Simulation summary

Q: What does WC give for klockmannite CuSe (P63/mmc)?
A: The average DOS within approximately ±0.4 eV of the Fermi level is 0.358 states/eV per atom.

Q: What does GGA-PBEsol give for orthorhombic hafnium tantalum niobium carbide (Hf2TaNbC4) (Imma) (Imma-ordered, unlike-pair fraction 46%)?
A: The theoretical density is 12.22 g/cm^3, the average nearest-neighbor distance ⟨d_NN⟩ is 2.245 angstrom, the lattice parameter along the a axis is 6.391 angstrom, the b lattice parameter is 6.391 angstrom and the cell length c is 9.038 angstrom.

Q: What does HSE06@PBE give for H-LaBO3 (P21/m)?
A: The computed min. direct gap is 7.404 eV.

Q: What does GGA-PBEsol give for orthorhombic lead hafnium titanium oxide (Pb2HfTiO6) (Amm2)?
A: The wavenumber of the lowest-lying optical phonon at the Brillouin zone centre (negative if imaginary) is 19.23 cm⁻¹.

Task: estimate the GGA-PBEsol result for GaB4N3P2 (R3m) (+2% biaxial strain in the (0001) plane).
Answer: atomic volume 9.6 Å^3/atom

Task: estimate the DFT-LDA result for Cd3S2Se (P3m1).
Answer: computed min. direct gap 0.794 eV

Q: What does GGA-PBEsol give for trigonal ordered In0.5Sc0.5N (P3m1)?
A: The wavenumber of the lowest-lying optical phonon at the Brillouin zone centre (negative if imaginary) is 121.5 cm⁻¹ and the mean high-frequency relative permittivity is 6.943.

Task: estimate the rSCAN result for monoclinic NbSnSe2Te2 (P2/m) (remark: doubtful: it includes the strain energy of another functional's geometry).
Answer: ΔE_f -0.46 eV atom⁻¹

Task: estimate the PBE+D3(BJ) result for monoclinic niobium platinum sulfide (NbPtS4) (P2/m).
Answer: ΔE_f -0.65 eV atom⁻¹

Experimentally, KSrCO3F (P-6m2) has a volume of 16.07 Å³/atom (293 K, diffraction).
Q: What does GGA-PBEsol give for hexagonal KSrCO3F (P-6m2)?
A: The atomic volume is 15.9 Å^3/atom.

Task: estimate the GGA-PBE result for hexagonal ordered Pd2Ge0.5Si0.5 (P-6) (-2.25% equibiaxial strain in (0001)).
Answer: atomic volume 14.8 Å^3/atom

Task: estimate the MACE-MPA-0 (machine-learned potential) result for tetragonal silver titanium sulfide (Ag4TiS4) (I-42m).
Answer: isotropic shear modulus μ (Hill approximation) 12.57 GPa, aggregate Young's modulus Y (VRH) 34.17 GPa, c11 69.74 GPa, c12 40.07 GPa, c13 32.14 GPa and c33 39.33 GPa